First-principles data

We ran PBE0@PBE on a sheet of BiSbTe3 in P2/m (1 layer) and found that its calculated direct band gap is 1.967 eV.

When InGa3P4 in Cm is calculated with DFT-PBEsol, the calculated direct band gap is 1.133 eV.

When zinc-blende mercury selenide(1 1 0) (15.5 Å thick) is calculated with DFT-PBE (remark: doubtful: the gap is so narrow that the bands may be crossed or inverted), the calculated direct band gap is 0.129 eV. As measured, bulk HgSe (F-43m) has a band gap of 0.0 eV (zero-gap material).

We ran DFT-HSE06 on zinc-blende titanium carbide(1 1 0) (11.7 Å thick) and found that its calculated direct band gap is 0.932 eV.

We ran HSE06@PBE on an ultrathin sheet of indium gallium selenide InGa3Se4 in No. 8 (layer count 2) and found that its calculated direct band gap is 2.007 eV.

We ran HSEsol on the (010) surface of HfTiO4 in Pc (14.8 Å film) and found that its calculated direct band gap is 4.622 eV.

We ran PW91 on an ultrathin sheet of hafnium zirconium sulfide HfZrS4 in No. 10 (layer count 2) and found that its calculated direct band gap is 1.026 eV.

We ran DFT-HSE06 on an ultrathin sheet of BN (boron nitride) in No. 187 (1-layer slab) and found that its calculated direct band gap is 6.110 eV. When BN (hexagonal (h-BN), P63/mmc) is measured, the smallest direct gap is 6.45 eV (film, doped, 300 K, photocurrent excitation spectroscopy).

When a sheet of GeBiSbTe4 in R3m (2 layers) is calculated with HSE06@PBE, the calculated direct band gap is 0.778 eV. In experiments on bulk GeBiSbTe4 (trigonal, R-3m), the band gap is 0.2 eV.

When α-quartz silica(0001) in No. 154 (5.5 Å thick) is calculated with HSE06@PBE, the calculated direct band gap is 5.411 eV. In the lab, bulk SiO2 (P42/mnm) shows an optical gap of 8.75 eV (single crystal, 290 K, optical absorption threshold).

When a (1 1 0)-oriented surface of GaPO4 (gallium phosphate) in No. 20 (4.8 Å thick) is calculated with HSE06@PBE, the calculated direct band gap is 6.483 eV. Measurements on bulk GaPO4 (P3121) find a band gap of 7.1 eV.

When the (001) surface of α-cristobalite GeO2 in P41212 (7.2 Å film) is calculated with HSE06@PBE, the calculated direct band gap is 4.088 eV. In experiments on bulk GeO2 (rutile, P42/mnm), the band gap is 4.68 eV (10 K, optical absorption).

When an ultrathin sheet of Sb2Se3 (antimony selenide) in No. 62 (1-layer slab) is calculated with DFT-HSE06, the calculated direct band gap is 1.367 eV. In experiments on bulk Sb2Se3 (Pnma), the smallest direct gap is 1.22 eV.

We ran PBE0 on As2Ga5P3(11-20) in No. 160 (7.9 Å thick) and found that its calculated direct band gap is 2.995 eV. Measurements on GaP0.6As0.4 (alloy, F-43m) find a smallest direct gap of 2.16 eV (polycrystal, 1e+17 carriers per cm³, 300 K, electroreflectance).

When LiScO2 (lithium scandate) in No. 92 is calculated with DFT (LDA), the calculated direct band gap is 4.181 eV.

When Sn2SSe in P21/m is calculated with DFT (LDA), the calculated direct band gap is 0.746 eV.

We ran DFT-HSE06 on the (001) surface of rock-salt PbTe in Fm-3m (16.1 Å film) and found that its calculated direct band gap is 1.178 eV. Measurements on bulk PbTe (rocksalt, Fm-3m) find a smallest direct gap of 0.32 eV (300 K).

When a sheet of Mo3S4SeTe in Cm (3 layers) is calculated with r2SCAN+D3(BJ), the calculated direct band gap is 0.708 eV.

When β-yttrium disilicate(1 1 0) (16.1 Å thick) is calculated with HSE06@PBE, the calculated direct band gap is 5.970 eV.

When a (0 1 0)-oriented surface of ZnGeN2 (zinc germanium nitride) in No. 14 (9.6 Å thick) is calculated with HSE06@PBE, the calculated direct band gap is 2.905 eV. Measurements on bulk ZnGeN2 (Pna21) find a band gap of 3.42 eV (powder).

When the (100) surface of HfO2 in P42/nmc (8.9 Å film) is calculated with PBE0@PBE, the calculated direct band gap is 5.636 eV. Experiment gives bulk HfO2 (phase not stated) a smallest direct gap of 5.9 eV.

When a (0 1 0)-oriented surface of lanthanum yttrium scandium oxide LaYSc2O6 in No. 8 (3.5 Å thick) is calculated with TPSS, the calculated direct band gap is 3.125 eV.

When a (1 0 0)-oriented surface of indium gallium arsenide In2GaAs3 in No. 119 (4.2 Å thick) is calculated with HSE03, the calculated direct band gap is 1.680 eV.

We ran HSE06@PBE on Cd2SeTe in R3m and found that its calculated direct band gap is 0.910 eV.